{"compound": "O7P4Se", "space_group": "P-1", "system": "(10-1)-oriented surface", "method": "r2SCAN+D4", "surface energy γ [J m-2]": 0.12}
{"compound": "BaSiTe3", "space_group": "P-1", "method": "HSE06 hybrid DFT", "calculated bandgap energy [eV]": 1.56}
{"compound": "silver magnesium fluoride AgMgF3", "space_group": "R-3c", "method": "AFQMC on cohesion (against r2SCAN)", "auxiliary-field quantum Monte Carlo correction to the cohesive energy [eV atom⁻¹]": -0.03}
{"compound": "Li2BaP2", "space_group": "I4/mmm", "method": "r2SCAN+rVV10", "enthalpy of formation [eV atom⁻¹]": -1.01}
{"compound": "As2Ni5O12", "space_group": "C2/m", "method": "r2SCAN meta-GGA", "shear modulus [GPa]": 63, "Young's modulus [GPa]": 161}
{"compound": "Al4C4Si", "space_group": "Pnma", "system": "(001)-oriented surface", "method": "r2SCAN+rVV10", "surface energy γ [J m-2]": 2.14}
{"compound": "Li8Bi2Te", "space_group": "I4/mmm", "method": "HSE06 hybrid DFT", "calculated direct band gap [eV]": 1.72}
{"compound": "lead tin telluride PbSnTe2", "space_group": "P4/mmm", "system": "(001)-oriented surface", "method": "r2SCAN+rVV10", "surface energy γ [J m-2]": 0.34}
{"compound": "Ga3SiCN3", "space_group": "Pmn21", "method": "r2SCAN meta-GGA", "total magnetic moment per atom [μB per atom]": 0.00}
{"compound": "AlAsSi6", "space_group": "R3m", "method": "HSE06 hybrid DFT", "calculated bandgap energy [eV]": 0.40}
{"compound": "Ag2CdSe4Si", "space_group": "I-42m", "method": "HSE06 hybrid DFT", "calculated direct band gap [eV]": 1.46, "calculated fundamental gap including spin–orbit effects [eV]": 1.38}
{"compound": "titanium vanadium oxide Ti2VO4", "space_group": "Fdd2", "method": "HSE06 hybrid DFT", "calculated direct band gap [eV]": 1.51, "calculated density [g/cc]": 4.77, "energy relative to competing phases [meV/atom]": 29}
{"compound": "thallium lanthanum bromide Tl2LaBr5", "space_group": "Pnma", "system": "(011)-oriented surface", "method": "r2SCAN meta-GGA", "surface energy γ [J m-2]": 0.16}
{"compound": "lanthanum germanide LaGe", "space_group": "Pnma", "system": "no spin", "method": "r2SCAN+rVV10", "cell volume per atom [Å3/atom]": 26.7, "experimental value": "LaGe (Cmcm): volume 26.46 Å³/atom (diffraction)"}
{"compound": "barium hafnium oxide Ba3Hf2O7", "space_group": "I4/mmm", "method": "HSE06 hybrid DFT", "calculated direct band gap [eV]": 5.29, "calculated fundamental gap including spin–orbit effects [eV]": 5.17}
{"compound": "CaCl2", "space_group": "Pbcn", "method": "r2SCAN meta-GGA", "shear modulus [GPa]": 12, "Young's modulus [GPa]": 32}